Calculated properties

Calculations on CoLi₂N (P-3m1, no. 164) with r2SCAN meta-GGA yield a calculated least direct gap of 0.11 eV.

Calculations on BeMgH₄ (Pnma, no. 62) with HSE06 hybrid DFT yield a calculated least direct gap of 6.22 eV.

With r2SCAN+rVV10, we obtain for RuBiF₇ (P2₁/c, no. 14) a calculated least direct gap of 0.69 eV.

With HSE06 hybrid DFT, we obtain for CuFeO2 (I41/a) a calculated least direct gap of 2.66 eV, a density of 4.24 g/cm³ and an energy above competing phases of 55 meV/atom. Experimentally, CuFeO2 (delafossite, R-3m) has a density of 5.41 g/cm³ (natural mineral).

With r2SCANh, we obtain for SrO (P4/nmm, no. 129) a calculated least direct gap of 4.78 eV, a density of 5.19 g/cm³ and an energy above competing phases of 292 meV/atom. Experiment gives SrO (Fm-3m) a smallest direct gap of 5.79 eV (at X, at an unstated temperature, by optical measurements, on a single crystal). Experiment gives SrO (cubic, Fm-3m) a density of 4.99 g/cm³ (single crystal, 300 K).

With r2SCAN+U, we obtain for V₂PdMgO₆ (P1, no. 1) a calculated least direct gap of 1.11 eV.

Calculations on LiPaUO6 (C2/m) with r2SCAN meta-GGA yield a calculated least direct gap of 2.05 eV.

Calculations on B1 CaS with HSE06 hybrid DFT yield a calculated least direct gap of 4.32 eV. In experiments on it, the smallest direct gap is 5.3 eV.

Calculations on ZrK₃SeBrF₄ (I4mm, no. 107) with SCAN yield a calculated least direct gap of 4.21 eV and a calculated band gap with spin-orbit coupling of 4.03 eV.

With HSE06 hybrid DFT, we obtain for Mo₂WN₆ (P3m1, no. 156) a calculated least direct gap of 1.48 eV.

Calculations on Sr3NiO5 (C2/c) with r2SCAN+U yield a calculated least direct gap of 1.79 eV.

Calculations on ZnSi₂O₅ (P2₁, no. 4) with r2SCAN meta-GGA yield a calculated least direct gap of 3.89 eV.